First-principles data

Compound	Space group	Case	experiment	Functional	Remark	Result
Mg3BN3	P4/mmm	Au_Mg center (5-fold site), 1/24 substitution	-	optB86b-vdW	-	calculated maximum gap around the Fermi energy 0.552 eV; calculated occupied-unoccupied gap 0.000 eV
thortveitite-type Sc2Si2O7	-	Pd_Sc center, 1/8 substitution	-	HSE06	-	calculated maximum gap around the Fermi energy 2.572 eV; calculated occupied-unoccupied gap 2.495 eV; total magnetic moment per cell 1 Bohr magnetons; highest spin magnetic moment among all atomic sites 0.654 Bohr magnetons
CdIn2O4	I4_1/amd	Na_In center, 1/8 substitution	-	r²SCAN+rVV10	-	calculated maximum gap around the Fermi energy 1.324 eV; calculated occupied-unoccupied gap 0.000 eV
stishovite (SiO2)	P42/mnm	Zn substituting for Si, 1 in 8	undoped SiO2 (P42/mnm): optical gap 8.75 eV (single crystal, 290 K, optical absorption threshold)	PBEsol+D3	-	calculated maximum gap around the Fermi energy 5.201 eV; calculated occupied-unoccupied gap 0.000 eV
Bi6WO12	R-3	-	-	HSE06	-	calculated maximum gap around the Fermi energy 3.562 eV; calculated occupied-unoccupied gap 3.562 eV
ZnSe	Cm	-	ZnSe (cubic, F-43m): band gap 2.8 eV	PBEsol	-	calculated maximum gap around the Fermi energy 1.253 eV; calculated occupied-unoccupied gap 1.253 eV
TlBr2I	P6_3/mmc	Te_I center, 1/8 substitution	-	HSE12s	doubtful: differences from other cells or methods may come from unequal k-meshes, smearings or other settings	calculated maximum gap around the Fermi energy 1.224 eV; calculated occupied-unoccupied gap 1.224 eV
scheelite-type BaWO4	-	Ca_Ba center, 1/8 substitution	-	HSE06	-	calculated maximum gap around the Fermi energy 6.215 eV; calculated occupied-unoccupied gap 6.215 eV
KHBrI	Pm	-	-	HSE06	-	calculated maximum gap around the Fermi energy 4.791 eV; calculated occupied-unoccupied gap 4.791 eV
LiCoSO4F	P-1	Bi substituting for Co (site 1 of 2), 1 in 4	-	LDA	doubtful	calculated maximum gap around the Fermi energy 0.624 eV
SrPbSe2	R-3m	Cu_i (q = 0) center, 28 atoms/cell	-	MGGAC	-	calculated maximum gap around the Fermi energy 2.267 eV; calculated occupied-unoccupied gap 0.000 eV
Hf3S5Te	P31m	S_Te (q = 0) center, 54 atoms/cell	-	rVV10	-	calculated maximum gap around the Fermi energy 0.809 eV; calculated occupied-unoccupied gap 0.809 eV
LuSb2O4Cl	P4/mmm	S_O center, 1/16 substitution	-	HISS	doubtful: the cells may differ in a second way, such as a distortion that only some of them made, so their differences needn't come from the stated change	calculated maximum gap around the Fermi energy 3.722 eV; calculated occupied-unoccupied gap 3.722 eV
Ga7P6As	R3	Cd_Ga center (site 3 of 3), 1/14 substitution	-	r²SCAN+D3(BJ)	-	calculated maximum gap around the Fermi energy 1.772 eV; calculated occupied-unoccupied gap 0.000 eV
MoTe2	-	Cr_Mo center in a sheet, 1/12 substitution	-	HSE06	-	calculated maximum gap around the Fermi energy 1.418 eV; calculated occupied-unoccupied gap 1.418 eV
LiCd2InTe4	I-42m	Sn substituting for In, 1 in 4	-	mBJ	-	calculated maximum gap around the Fermi energy 0.830 eV; calculated occupied-unoccupied gap 0.000 eV
SrCuSF	P4/nmm	Br_F center, 1/8 substitution	undoped SrCuSF (P4/nmm): band gap 3.1 eV	LDA+U	-	calculated maximum gap around the Fermi energy 1.901 eV; calculated occupied-unoccupied gap 1.901 eV
SrHgGeSe4	Ama2	P_Se center (site 1 of 3), 1/16 substitution	undoped SrHgGeSe4 (Ama2): band gap 2.42 eV (powder)	DD-r²SCANH	doubtful	calculated maximum gap around the Fermi energy 1.167 eV; calculated occupied-unoccupied gap 1.167 eV
MgPb3S2Se2	R3m	Sb substituting for Pb (next to 6 S), 1 in 12	-	HSE06	-	calculated maximum gap around the Fermi energy 0.587 eV; calculated occupied-unoccupied gap 0.000 eV
K2N2O5	P1	F_O center (site 2 of 5), 1/20 substitution	-	HSE06	-	calculated maximum gap around the Fermi energy 3.207 eV; calculated occupied-unoccupied gap 3.207 eV; total magnetic moment per cell 1 Bohr magnetons; highest spin magnetic moment among all atomic sites 0.310 Bohr magnetons
MgHgZnSe3	P3m1	F_i (q = 0) center, 24 atoms/cell	-	HSE06	-	calculated maximum gap around the Fermi energy 1.407 eV; calculated occupied-unoccupied gap 0.000 eV
ordered Mg0.5Zn0.5Sn2O3	-	Zn_Sn (q = 0) center (site 2 of 4) in a sheet, 36 atoms/cell	-	HSE06	-	calculated maximum gap around the Fermi energy 3.187 eV; calculated occupied-unoccupied gap 3.187 eV
InBiS	-	ultrathin sheet	-	PBEsol+D3(BJ)	-	calculated maximum gap around the Fermi energy 1.291 eV; calculated occupied-unoccupied gap 1.291 eV
Al7P2As3Sb2	R3m	neutral Al-on-As antisite (site 1 of 3), 56-atom cell	-	r2SCAN	doubtful	calculated maximum gap around the Fermi energy 0.469 eV